Computed values

With r2SCAN+U, we obtain for monoclinic NaCrGe2O6 (C2/c) a theoretical least direct gap of 3.10 eV.
Calculations on CsLi5S3 (C2/m) with PBE yield a theoretical least direct gap of 2.88 eV.
Calculations on Ca2FeNbO6 (R3) with r2SCAN+U yield a theoretical least direct gap of 2.81 eV.
Calculations on rhombohedral NiMn(BO3)2 (R-3) with HSE06 yield a theoretical least direct gap of 3.39 eV.
Calculations on orthorhombic sodium silanide (Pnma) with HSE06 yield a theoretical least direct gap of 2.56 eV.
With HSE06, we obtain for trigonal RbSrAlF6 (P3m1) a theoretical least direct gap of 8.90 eV, a density of 3.84 g/cm³ and an energy above competing phases of 58 meV/atom.
With r²SCAN, we obtain for cubic Cs2PbSnF6 (Fm-3m) a theoretical least direct gap of 2.35 eV.
With PBE, we obtain for LaCu2SbS4 (P21) a theoretical least direct gap of 1.35 eV.
Calculations on monoclinic strontium zinc tungstate (P21/c) with r2SCANh yield a theoretical least direct gap of 4.54 eV, a theoretical band gap with spin-orbit coupling of 4.23 eV, a density of 6.96 g/cm³ and an energy above competing phases of -14 meV/atom.
With HSE06, we obtain for tetragonal BiTh2O2 (I4/mmm) a theoretical least direct gap of 0.85 eV and a density of 11.21 g/cm³.
Calculations on monoclinic InIrS (P21/c) with HSE06 yield a theoretical least direct gap of 0.64 eV.
With HSE06, we obtain for orthorhombic LiLuO2 (Pnma) a theoretical least direct gap of 6.12 eV.
Calculations on orthorhombic Lu2O2IF (Cmcm) with HSEsol yield a theoretical least direct gap of 5.45 eV, a theoretical band gap with spin-orbit coupling of 5.22 eV, a density of 7.28 g/cm³ and an energy above competing phases of 207 meV/atom.
Calculations on orthorhombic MgFe2CrO6 (Ima2) with r²SCAN yield a theoretical least direct gap of 0.28 eV.
With HSE06, we obtain for tetragonal TlCuTe (P4/nmm) a theoretical least direct gap of 1.64 eV.
With HSE06, we obtain for orthorhombic barium thorate (Imma) a theoretical least direct gap of 5.11 eV.
With HSEsol, we obtain for BaPb2F6 (P-6) a theoretical least direct gap of 5.50 eV and a density of 7.79 g/cm³.
Calculations on monoclinic CsIr(PO4)2 (C2/m) with r²SCAN yield a theoretical least direct gap of 0.45 eV.
With HSE06, we obtain for baddeleyite-type niobium oxynitride (P21/c) a theoretical least direct gap of 2.86 eV. Measurements on NbON (P21/c) find a band gap of 2.1 eV (film).
With r2SCAN+U, we obtain for Mg2NiO3 (Immm) a theoretical least direct gap of 4.06 eV.
Calculations on monoclinic Rb4HfSiS6 (Cm) (non-spin-polarized) with r2SCAN+rVV10 yield a theoretical least direct gap of 2.98 eV.
With r2SCAN+rVV10, we obtain for rhombohedral Ba2AgO2Cl (R-3m) a theoretical least direct gap of 3.03 eV.
Calculations on orthorhombic RbLaF4 (Pnma) with HSE06 yield a theoretical least direct gap of 9.12 eV, a density of 4.89 g/cm³ and an energy above competing phases of -18 meV/atom.
With HSE06, we obtain for hexagonal NaAcSe2 (P63mc) a theoretical least direct gap of 3.44 eV.
Calculations on corundum-type indium(III) oxide with r²SCAN yield a theoretical least direct gap of 1.84 eV. In experiments on In2O3 (Ia-3), the optical gap is 3.7 eV (roughly, the onset of strong absorption, above a weak onset, at an unstated temperature).
With HSE06, we obtain for cubic aluminium niobate (F-43m) a theoretical least direct gap of 6.58 eV.
With HSE06, we obtain for monoclinic SrCaMnSb2 (Cc) a theoretical least direct gap of 1.36 eV and a density of 4.54 g/cm³.
Calculations on AlP (Cmc21) with HSEsol yield a theoretical least direct gap of 2.68 eV and a density of 2.31 g/cm³. When AlP (zincblende, F-43m) is measured, the smallest direct gap is 3.58 eV (300 K) and the density is 2.424 g/cm³ (calculated from crystal structure).
Calculations on cubic BaSrZr2O6 (Fm-3m) with HSE06 yield a theoretical least direct gap of 4.77 eV.
With HSE06, we obtain for triclinic Rb2SbBrCl4 (P1) a theoretical least direct gap of 4.23 eV.
Calculations on orthorhombic RbFe2S3 (Cmcm) with r2SCAN+rVV10 yield a theoretical least direct gap of 1.41 eV.
Calculations on orthorhombic titanium oxysulfate (Pnma) with HSE06 yield a theoretical least direct gap of 3.77 eV, a density of 2.78 g/cm³ and an energy above competing phases of -54 meV/atom. In the lab, TiO(SO4) (orthorhombic, Pmn21) shows a density of 2.96 g/cm³.